Simulation summary

matlockite-type CaClH, neutral V_H defect, supercell size: 48 atoms
functional: vdW-DF2
total magnetization of the cell: 1.001 Bohr magnetons
highest spin moment of any atom: 0.066 Bohr magnetons

MoAl4 (Cm), Ge substituting for Al (site 1 of 7), 1 in 24
functional: OFR2
remark: doubtful: it includes the strain energy of another functional's geometry
energy of substitution: 0.30 eV

As2Ti6Zn (P-62m, No. 189), (10-10) surface, 17.8 Å thick
functional: r2SCAN+D3(BJ)
surface energy: 2.47 J m⁻²

Ag4PdSr (P-6m2, No. 187), Pt_Pd defect, 1 of 6 replaced
functional: DFT-r2SCAN
near-Fermi-level density of states (DOS, window half-width ≈ 0.4 eV): 0.286 states/eV per atom

PtSbTe (P213, No. 198), (001) surface, 9.8 Å thick
functional: DFT-r2SCAN
mean distance to the closest neighbouring atom: 2.675 angstrom
separation of the film's two opposite outermost atomic planes: 8.234 angstrom
minimum distance between any two atoms: 2.655 angstrom

ScHfIr2 (I4/mmm), (100) surface, 8.8 Å film
functional: BEEF-vdW
workfunction: 4.36 eV

CMn2Zn (P63/mmc, No. 194), (10-10) surface, 7.3 Å thick
functional: DFT-r2SCAN
mean distance to the closest neighbouring atom: 2.121 angstrom
separation of the film's two opposite outermost atomic planes: 6.466 angstrom
minimum distance between any two atoms: 1.955 angstrom

Mo3Se6TaTe2 (P-6m2, No. 187), In_Mo defect (site 2 of 2), 16.7% In doping
functional: rMS-RPBEl
near-Fermi-level density of states (DOS, window half-width ≈ 0.4 eV): 0.341 states/eV per atom

As4CdGa2Si (I-42m, No. 121)
functional: DFT-HSE06
formation enthalpy: -0.33 eV/atom

orthorhombic MgGeN2 (Pna21), In substituting for Ge, 1 in 8
functional: DFT-r2SCAN
lattice parameter a: 5.561 angstrom
length of lattice vector b: 6.651 angstrom
lattice constant c: 5.216 angstrom
average bond length at the dopant site (4 nearest neighbors): 2.108 angstrom
relative change in volume per atom: 2.744 %

C4MoSi2Ti5 (P3m1, No. 156), neutral Ti_Mo defect, 48-atom supercell, elemental reference states
functional: r2SCAN+SOC
remark: doubtful: it includes the strain energy of another functional's geometry
ΔE_f: -1.29 eV

Au5Pd5Sr2 (Pmmm, No. 47), In_Au defect (12-fold site), 1 of 10 replaced
functional: DFT-PBEsol
near-Fermi-level density of states (DOS, window half-width ≈ 0.4 eV): 0.423 states/eV per atom

La2PtCuGe4 (C2), Zr substituting for La (next to 4 Cu, 10 Ge and 1 Pt), 1 in 8
functional: AM05
remark: doubtful: it includes the strain energy of another functional's geometry
energy of substitution: 2.11 eV

Co3FeGa2 (P4/mmm, No. 123), Cu_Fe defect, 1 of 4 replaced
functional: MACE-MPA-0 (machine-learned potential)
energy of substitution: 0.71 eV

CeN2Sr (R-3m, No. 166), neutral V_Sr defect, supercell size: 28 atoms
functional: DFT-r2SCAN
total magnetization of the cell: 2 Bohr magnetons
highest spin moment of any atom: 0.224 Bohr magnetons

huanzalaite (MgO4W)
functional: AK13
computed largest gap near E_F: 3.896 eV
computed E_LUMO − E_HOMO: 3.896 eV
observed: band gap 4.95 eV (77 K, excitation threshold of thermally stimulated luminescence)